First-principles data

At the HSE06 level, Sc₂Ba₃O₅I₂ in #139 shows a computed Eg^dir of 4.99 eV.

At the r2SCAN level, Mg₂S₂Cl₃ in #5 shows a computed Eg^dir of 2.45 eV.

At the HSE06 level, ordered HgSe₀.₂₅S₀.₇₅ in #31 shows a computed Eg^dir of 0.30 eV and a computed band-gap energy (incl. SOC) of 0.28 eV.

According to HSE06, Sn2O3 in R3m has a computed Eg^dir of 3.76 eV, a crystallographic density Dx of 6.85 g/cm3 and a ΔE vs. competing phases of 196 meV atom⁻¹.

According to HSE06, RbScTe₂ (rubidium scandium telluride) in #194 has a computed Eg^dir of 2.29 eV and a computed band-gap energy (incl. SOC) of 1.30 eV.

According to HSE06, B₂O₃ in #7 has a computed Eg^dir of 7.85 eV.

According to HSE06, TaHfMg₃La₃O₁₂ in #1 has a computed Eg^dir of 5.77 eV.

According to r2SCANh, Ba₂PdSe (barium palladium selenide) in #166 has a computed Eg^dir of 1.44 eV, a computed band-gap energy (incl. SOC) of 1.43 eV, a crystallographic density Dx of 5.33 g/cm3 and a ΔE vs. competing phases of 92 meV atom⁻¹.

At the HSE06 level, TlTaO₄ (thallium tantalum oxide) in #13 shows a computed Eg^dir of 3.89 eV.

At the HSE06 level, CrVO4-type InPO₄ shows a computed Eg^dir of 4.76 eV, a crystallographic density Dx of 4.73 g/cm3 and a ΔE vs. competing phases of -50 meV atom⁻¹. In the lab, it shows a density of 4.9 g/cm³ (orthorhombic, 298 K).

At the HSE06 level, Ba₃TiO₅ (barium titanium oxide) in #152 shows a computed Eg^dir of 4.81 eV, a computed band-gap energy (incl. SOC) of 4.81 eV, a crystallographic density Dx of 5.68 g/cm3 and a ΔE vs. competing phases of 79 meV atom⁻¹.

At the HSE06 level, V₂O₅ (vanadium oxide) in #62 shows a computed Eg^dir of 3.39 eV, a crystallographic density Dx of 2.82 g/cm3 and a ΔE vs. competing phases of 9 meV atom⁻¹. In experiments on V2O5 (Pmmn), the smallest direct gap is 2.3 eV (powder, diffuse reflectance) and the density is 3.35 g/cm³ (298 K).

According to HSE06, CsNd₂CuSe₄ (cesium neodymium copper selenide) in #63 (remark: 4f levels left out) has a computed Eg^dir of 1.80 eV and a computed band-gap energy (incl. SOC) of 1.67 eV.

According to HSE06, elpasolite ScNaCs₂Br₆ has a computed Eg^dir of 4.54 eV and a computed band-gap energy (incl. SOC) of 4.43 eV.

According to HSE06, ScLu₄Gd₃H₈O₈ in #1 has a computed Eg^dir of 4.76 eV and a computed band-gap energy (incl. SOC) of 4.56 eV.

According to HSE06, Ag2MoO4 in Fddd has a computed Eg^dir of 2.85 eV and a computed band-gap energy (incl. SOC) of 2.82 eV. As measured, Ag2MoO4 (Fd-3m) has an optical gap of 3.38 eV (the highest of five samples, the lowest being 3.30 eV, at an unstated temperature, by diffuse reflectance, on a powder).